Computed values

With DFT-r2SCAN, we obtain for NiAs2 (nickel diarsenide) in Pnnm, #58 (constrained to the CuAs2 lattice) a near-Fermi-level density of states (DOS, window half-width ≈ 0.2 eV) of 0.450 states/eV per atom. As measured, unstrained HfO2 (monoclinic, P21/c) has a smallest direct gap of 5.61 eV (powder, 300 K, diffuse reflectance). Calculations on o-hafnium oxide in Pca21, #29 (under biaxial strain of +3% in the (001) plane) with HSE06@PBE yield a computed lowest direct bandgap of 6.500 eV. With rev-vdW-DF2, we obtain for Pt4Se7Te in Cm a formation enthalpy of -0.37 eV/atom. With DFT-PBE, we obtain for ZrHf3O8 in P2/m, #10 a formation enthalpy of -3.51 eV/atom. Calculations on NaLuHf2O6 in Pmm2, #25 with DFT-PBE (remark: doubtful: it includes the strain energy of another functional's geometry) yield a formation enthalpy of -3.19 eV/atom. Calculations on Si2CSn in Pmm2, #25 (9 GPa) with DFT-PBE yield a unit-cell edge length a of 3.152 angstrom, a unit cell dimension b of 3.883 angstrom, a lattice parameter c of 5.351 angstrom, a ρ_calc of 4.739 g cm⁻³, a ⟨dNN⟩ of 2.064 angstrom and a shortest C–neighbor distance in the first coordination shell of 1.877 angstrom. With DFT-PBE, we obtain for In2AsSb in P-4m2, #115 (constrained to the In2PSb lattice) a lowest zone-center optical phonon frequency (negative if imaginary) of 36.17 cm-1. Calculations on Co3Au3Sn2 in P-6m2, #187 (under biaxial strain of +3% in the (0001) plane) with DFT-PBEsol yield an atomic volume of 16.0 Å3/atom. With MACE-MPA-0 (machine-learned potential), we obtain for La2GaAlO6 in R-3 a formation enthalpy of -3.15 eV/atom. Calculations on SrBaF4 in P4/mmm with DFT-PBE yield an average electron effective mass of 0.54 mₑ. Calculations on Fe3Mn6GeSi2 in P-3m1, #164 (under biaxial strain of -2.25% in the (0001) plane) with DFT-PBEsol yield a near-Fermi-level density of states (DOS, window half-width ≈ 0.4 eV) of 0.954 states/eV per atom, a spin polarization near the Fermi level of 8.78 %, a largest on-site spin moment of 1.972 μB and a ⟨σ∥⟩ (tension positive) of -13.70 GPa. With rev-vdW-DF2, we obtain for HfPtS4 in P2/m, #10 an average electron effective mass of 0.42 mₑ. Calculations on GaAlP2 in R3m, #160 with DFT-PBEsol yield a lowest zone-center optical phonon frequency (negative if imaginary) of 70.89 cm-1, a direction-averaged optical dielectric constant of 9.436 and a directionally averaged long-wavelength refractive index of 3.072. Calculations on Li2TaNbO6 in R-3, #148 (ε = +2% along [1-100], all other strain components zero) with DFT-PBEsol yield a strain energy Es of 3.149 meV per atom and an axial stress under uniaxial loading (tensile positive) of 5.200 GPa. With Tersoff (force field), we obtain for GeSi11 in Cm (+2.4% biaxial strain in the (001) plane) an atomic volume of 20.8 Å3/atom. Calculations on PbSi5N8 in I-4, #82 with PET-OMat-S (machine-learned potential) yield an elastic stiffness constant C44 of 139.7 GPa, a Hill-averaged Poisson ratio of 0.277, a polycrystalline longitudinal sound velocity of 8.518 km s⁻¹, a vt (polycrystal) of 4.729 km s⁻¹ and a Debye temperature from elastic constants of 706.7 K. Calculations on MoRe3S4Te4 in R3m, #160 (under biaxial strain of -1.5% in the (0001) plane) with DFT-PBE yield a computed electronic band gap of 0.00 eV. With DFT-PBEsol, we obtain for MgZnO2 in Cm, #8 a mh* (harmonic average over directions) of 0.822 mₑ. Experimentally, unstrained PdCrO2 (delafossite, R-3m) has an ordered moment of 2.2 μB (single crystal, for Cr, 2 K, single-crystal neutron diffraction). With DFT-PBE, we obtain for PdCrO2 in C2/m (+3% biaxial strain in the (001) plane, other dimensions held) a near-Fermi-level density of states (DOS, window half-width ≈ 0.4 eV) of 0.342 states/eV per atom, a largest on-site spin moment of 2.696 μB, a strain energy Es of 18.35 meV per atom and a ⟨σ∥⟩ (tension positive) of 8.473 GPa. Calculations on NaCl-type cadmium sulfide with DFT (LDA) (remark: doubtful: it includes the strain energy of another functional's geometry) yield a total energy per atom referenced to the wurtzite (B4) structure of 67.88 meV per atom. Calculations on MgZn3O4 in I-42m (+3% biaxial strain in the (001) plane, other dimensions held) with DFT-PBEsol yield a strain energy Es of 16.10 meV per atom and a ⟨σ∥⟩ (tension positive) of 7.773 GPa. Calculations on AlGa3As2Sb2 in P1, #1 with DFT-PBE yield a computed electronic band gap of 0.00 eV. Calculations on PtIrGe2 in Pmc21 (-0.8% biaxial strain in the (001) plane) with DFT-PBEsol yield a maximum distance from Ir to its first-shell neighbors of 3.019 angstrom and a (001) out-of-plane strain of 0.651 %. With SevenNet-l3i5 (machine-learned potential), we obtain for layered perovskite Sr2MoO4 (under biaxial strain of -1.6% in the (100) plane) an atomic volume of 14.8 Å3/atom. With DFT (LDA), we obtain for MnCoPtNi in Pmmm a formation enthalpy of -0.09 eV/atom. With HSE06@PBE, we obtain for InAlSb2 in R3m, #160 (8 GPa) a computed electronic band gap of 1.27 eV. Calculations on SnSiO4 in P2 with rigid-ion Morse (force field) yield a lowest zone-center optical phonon frequency (negative if imaginary) of 23.61 cm-1. Calculations on Au4PdIn2Sn in Pmm2, #25 with DFT-PBEsol yield a formation enthalpy of -0.16 eV/atom. Calculations on Sr2FeB2O6 in P21/c, #14 with PBE+U yield a net magnetic moment μ of 0.36 μB per atom. With SevenNet-l3i5 (machine-learned potential), we obtain for Rb2ScAgCl6 in P4/mmm, #123 (+2% uniaxial strain parallel to [110]) a strain energy Es of 0.817 meV per atom and an axial stress under uniaxial loading (tensile positive) of 0.431 GPa. As measured, unstrained TiO2 (tetragonal) has a band gap of 3.05 eV. With DFT-HSE06, we obtain for TiO2 (titanium dioxide) in P42/nmc, #137 (constrained to the HfO2 lattice) a computed electronic band gap of 3.27 eV. Calculations on W2MoN3 in P3m1, #156 (under biaxial strain of +2% in the (0001) plane) with rVV10 (remark: doubtful) yield a strain energy Es of 10.24 meV per atom.